GGA-PBE run on Na2KCrF6 (space group Fm-3m) finished: magnetization M = 0.30 μB/atom
r²SCAN run on NbZr2TiO8 (space group C2/m) (remark: doubtful: it includes the strain energy of another functional's geometry) finished: formation energy = -3.32 eV/atom
EAM (force field) run on W3Mo5 (space group C2/m), +2.25% shear deformation between [001] and [010] finished: strain-induced change in total energy = 3.537 meV atom⁻¹, shear component of the stress tensor = 3.182 GPa
GGA-PBEsol run on HfSn3O8 (space group Cmmm), at 4.5 GPa finished: direction-averaged hole mass mh (harmonic mean) = 0.987 m0
GGA-PBE run on MnBi (space group P63/mmc), spins ferromagnetic finished: magnetization M = 1.75 μB/atom [experimental value: MnBi (NiAs type, low-temperature phase, P63/mmc): saturation moment per atom 1.92 μB]
MACE-MPA-0 (machine-learned potential) run on NdMn2Si2 (space group I4/mmm), +1.5% uniaxial strain along [110] finished: mean atomic volume = 16.9 Å3/atom [experimental value: unstrained NdMn2Si2 (I4/mmm): volume 16.99 Å³/atom (diffraction)]
GGA-PBE run on Pd2Ni2GeSi3 (space group Pm), uniaxial strain ∥ [001]: -0.75% finished: cell length a = 5.479 Å, b = 3.463 Å, c-axis lattice parameter = 5.919 Å, theoretical density = 7.202 g/cm^3, mean nearest-neighbour distance = 2.355 Å, distance from germanium to the closest atom in its first coordination shell = 2.419 Å
GGA-PBE run on Ga2AlP2As (space group P3m1) finished: lowest Γ-point phonon frequency excluding acoustic modes (imaginary reported as negative) = 63.37 cm-1